Calculated properties

With DFT-r2SCAN, we obtain for Sm₂Co₃Ga₉ in Cmcm an elastic constant C44 of 80.1 GPa, an elastic constant C55 of 78.8 GPa and an elastic constant C66 of 67.7 GPa. With r²SCAN+rVV10, we obtain for NiCrSe₄ in C2/m an elastic constant C11 of 48.6 GPa, an elastic constant C12 of 43.2 GPa, an elastic constant C13 of 39.7 GPa, an elastic constant C22 of 113 GPa, an elastic constant C23 of 37.1 GPa and an elastic constant C33 of 93.2 GPa. Calculations on RbC4N5 in P21/c with DFT-r2SCAN yield an elastic constant C44 of 3.4 GPa, an elastic constant C55 of 8.6 GPa, an elastic constant C66 of 4.1 GPa, an elastic constant C15 of 8.4 GPa, an elastic constant C25 of 1.7 GPa and an elastic constant C35 of 4.0 GPa. Calculations on MnUF6·3H2O in C2/c with r²SCAN+U yield an elastic constant C44 of 19.4 GPa, an elastic constant C55 of 33.4 GPa, an elastic constant C66 of 25.6 GPa, an elastic constant C15 of -0.5 GPa, an elastic constant C25 of 4.6 GPa and an elastic constant C35 of 2.6 GPa. Calculations on ZnGaAlTe₄ in I4̄ with r²SCAN+rVV10 yield an elastic constant C11 of 56.9 GPa, an elastic constant C12 of 26.7 GPa, an elastic constant C13 of 28.3 GPa, an elastic constant C33 of 56.7 GPa, an elastic constant C44 of 31.4 GPa and an elastic constant C66 of 31.1 GPa. With DFT-r2SCAN, we obtain for LaNiRhSi₂ in P4/nmm an elastic constant C11 of 258 GPa, an elastic constant C12 of 85.4 GPa, an elastic constant C13 of 94.2 GPa, an elastic constant C33 of 194 GPa, an elastic constant C44 of 99.4 GPa and an elastic constant C66 of 82.3 GPa. With r²SCAN+U, we obtain for UO2 in Fm-3m an elastic constant C11 of 379 GPa, an elastic constant C12 of 117 GPa and an elastic constant C44 of 65.4 GPa. As measured, UO2 (Fm-3m) has a C11 of 396 GPa (cubic, single crystal, 298 K), a C12 of 119 GPa (uraninite, 298 K) and a C44 of 59.7 GPa (experiment of Fritz). Calculations on BaCuBi₃ in Pmn2₁ with r²SCAN+rVV10 yield an elastic constant C11 of 80.6 GPa, an elastic constant C12 of 40.2 GPa, an elastic constant C13 of 34.8 GPa, an elastic constant C22 of 57.8 GPa, an elastic constant C23 of 43.5 GPa and an elastic constant C33 of 68.7 GPa.